{"formula": "TaHfCN", "sg": "R3m", "xc": "DFT-PBEsol", "remark": "doubtful", "unit cell dimension c [Å]": 15.54}
{"formula": "Ba2SrIrO6", "sg": "Fm-3m", "xc": "AM05", "remark": "not the ground state", "density of states within about 0.2 eV of the Fermi energy [states/eV per atom]": 0.315, "degree of spin polarisation around EF [%]": 29.03, "largest single-site spin moment (m_max) [Bohr magnetons]": 1.015}
{"formula": "NiCo₂Si₆", "sg": "P3̄m1", "xc": "DFT-PBEsol", "theoretical bandgap energy [eV]": 0.00}
{"formula": "CdMg₃S₄", "sg": "Amm2", "xc": "SevenNet-0 (machine-learned potential)", "ΔEf [eV per atom]": -1.19}
{"formula": "Sn₂SbTaO₆", "sg": "P4/mmm", "case": "at 8 GPa", "xc": "PET-OMAD-S (machine-learned potential)", "cell volume per atom [A^3/atom]": 13.2}
{"formula": "calcium magnesium nitride", "sg": "P3̄m1", "experimental value": "band gap = 3.2 eV (trigonal P-3m1, powder, 300 K, diffuse reflectance)", "xc": "DFT-PBEsol", "theoretical bandgap energy [eV]": 1.97}
{"formula": "TiSi₆C₇", "sg": "R3m", "case": "uniaxial strain ε = -0.75% along [0001]", "xc": "DFT-PBEsol", "cell volume per atom [A^3/atom]": 10.6}
{"formula": "Cu₂InGaO₄", "sg": "P3̄m1", "xc": "PET-OMat-S (machine-learned potential)", "remark": "without LO-TO splitting", "top zone-centre optical mode [1/cm]": 690}
{"formula": "SnO", "sg": "Pmn21", "case": "+1.2% biaxial strain in the (010) plane", "xc": "optB86b-vdW", "lowest Γ-point phonon frequency excluding acoustic modes (imaginary reported as negative) [1/cm]": 97.13}
{"formula": "GaAl2", "sg": "C2/c", "xc": "PET-OMAD-S (machine-learned potential)", "cell volume per atom [A^3/atom]": 16.5}
{"formula": "Sr₂BiAsO₆", "sg": "I4/m", "case": "ε_biax = -3% in the (001) plane", "xc": "DFT-PBE", "remark": "doubtful", "hole effective mass (harmonic mean over directions) [mₑ]": 1.317}
{"formula": "wurtzite magnesium telluride", "experimental value": "band gap = 3.49 eV (β, wurtzite, direct)", "xc": "GW (G0W0 from PBE)", "theoretical minimum vertical band gap [eV]": 3.556}